At the GGA-PBEsol level, LiPN2 (I-42d) shows a volume of 9 Å³/atom. When LiPN2 (I-42d) is measured, the volume is 9.31 Å³/atom (diffraction).
According to GGA-PBEsol, hexagonal VB₂ (at 15 GPa) has a resistivity times mean free path, ρλ (in the basal plane) of 7.297 10⁻¹⁶ Ω m² and a resistivity times mean free path, ρλ (along c) of 6.160 10⁻¹⁶ Ω m².
At the LDA level, Pt₂Sc (Fd3̄m) shows a density of states within about 0.2 eV of the Fermi level of 0.811 states/eV per atom, a shear modulus (Hill average) of 98.95 GPa, a Young's modulus (Hill average) of 257.9 GPa, an elastic constant C11 of 313.3 GPa, an elastic constant C12 of 170.6 GPa and an elastic constant C44 of 123.2 GPa.
According to MACE-MPA-0 (machine-learned potential), MoWCSi (P3m1) has a lowest optical phonon at the zone centre (negative if imaginary) of 101.8 cm⁻¹.
At the revPBE level, AlB2-type TiB2 (P6/mmm) (-1.2% uniaxial strain along [1-100]) shows a density of states within about 0.2 eV of the Fermi level of 0.125 states/eV per atom.
According to GGA-PBEsol, MgCu2-type Al₂La has a density of states within about 0.2 eV of the Fermi level of 0.630 states/eV per atom, a shear modulus (Hill average) of 47.87 GPa, a Young's modulus (Hill average) of 117.4 GPa, an elastic constant C11 of 145.2 GPa, an elastic constant C12 of 34.47 GPa and an elastic constant C44 of 43.44 GPa. Experimentally, it has a C11 of 144 GPa.
At the HSEsol level, YNiSb (F-43m) (-1.5% uniaxial strain along [001]) shows a theoretical band gap of 0.4 eV.
According to GGA-PBEsol, BeHf (Cmmm) (remark: doubtful: the cell and its end members may not have kept one structure) has an energy of mixing from Be and Hf in the P63/mmc structure of -91.48 meV/atom.
According to PET-MAD-S 1.6 (machine-learned potential), NaCsS (P4/nmm) (at 1.5 GPa) has a mean lattice thermal conductivity at 300 K of 2.279 W/(m K), a lattice thermal conductivity across the c axis at 300 K of 2.436 W/(m K), a lattice thermal conductivity along the c axis at 300 K of 1.965 W/(m K) and a mean lattice thermal conductivity at 300 K with a single isotope of each element of 2.282 W/(m K).
According to GGA-PBEsol, γ-MoC (P6̄m2) has a volume of 10 Å³/atom.
At the PET-OMAD-S (machine-learned potential) level, cubic InN shows a Poisson's ratio (Hill average) of 0.325, a longitudinal speed of sound in a polycrystal of 5.382 km/s, a transverse speed of sound in a polycrystal of 2.739 km/s and an elastic Debye temperature of 366.2 K. Experiment gives InN (P63mc) a Debye temperature of 660 K (298 K).
At the bond-order (force field) level, hexagonal ZnTe (P6₃mc) shows a volume of 27 Å³/atom. In experiments on it, the volume is 27.59 Å³/atom (diffraction).
At the GGA-PBEsol level, half-Heusler InLiGe (remark: without LO-TO splitting) shows a highest zone-center phonon frequency of 258 cm-1.
According to GGA-PBEsol, PtMo₂W (P4/mmm) (remark: without LO-TO splitting) has a highest zone-center phonon frequency of 234 cm-1.
According to PET-OMat-S (machine-learned potential), HfNbCN (P4/mmm) (remark: without LO-TO splitting) has a highest zone-center phonon frequency of 527 cm-1.
According to GGA-PBE, In (I4/mmm) has a density of states within about 0.2 eV of the Fermi level of 0.470 states/eV per atom, a mean Fermi velocity of 14.33 10⁵ m/s, a Drude plasma energy (mean over directions) of 10.05 eV, a Drude plasma energy (in the basal plane) of 10.13 eV, a Drude plasma energy (along c) of 9.867 eV and a resistivity times mean free path, ρλ (mean over directions) of 7.503 10⁻¹⁶ Ω m². In experiments on it, the plasma energy is 10.9 eV (unrestricted Drude plus two-Lorentz fit).